According to r2SCAN, Co3ScO6 (C2/m) has a bulk elastic modulus of 177 GPa.

At the r2SCAN+rVV10 level, Ba2S4Si (Pnma) shows a bulk elastic modulus of 42 GPa.

According to r2SCAN, Cu7Ni (Fm-3m) has a bulk elastic modulus of 172 GPa.

According to r2SCAN, MgW2O6 (P42/mnm) has a bulk elastic modulus of 209 GPa.

At the r2SCAN level, ReSi4Ta (P4/mmm) shows a bulk elastic modulus of 218 GPa.

According to r2SCAN+rVV10, Cd2PCl (I-42d) has a bulk elastic modulus of 41 GPa.

According to r2SCAN, FeSi (Pm-3m) has a bulk elastic modulus of 273 GPa. Experiment gives it a bulk modulus of 225 GPa (powder, experimental equation of state to 67 GPa).

At the r2SCAN level, RbNiN2 (P4/mmm) shows a bulk elastic modulus of 47 GPa.

At the r2SCAN level, ordered AuCd0.75Zn0.25 (P-3m1) shows a bulk elastic modulus of 100 GPa.

According to r2SCAN, B2CHf5Te2 (R-3m) has a bulk elastic modulus of 143 GPa.

According to r2SCAN+rVV10, S5SbSe (P1) has a bulk elastic modulus of 9 GPa.

According to r2SCAN+U, Nb2V4O9 (P-3c1) has a bulk elastic modulus of 175 GPa.

According to r2SCAN+U, Ag2TiO3 (P63cm) has a bulk elastic modulus of 90 GPa.

According to r2SCAN, Al2GeN4Zn (I-42m) has a bulk elastic modulus of 200 GPa.

According to r2SCAN, BiF4Li (I41/a) has a bulk elastic modulus of 79 GPa.

At the r2SCAN+rVV10 level, AlBeZr (P-6m2) shows a bulk elastic modulus of 121 GPa.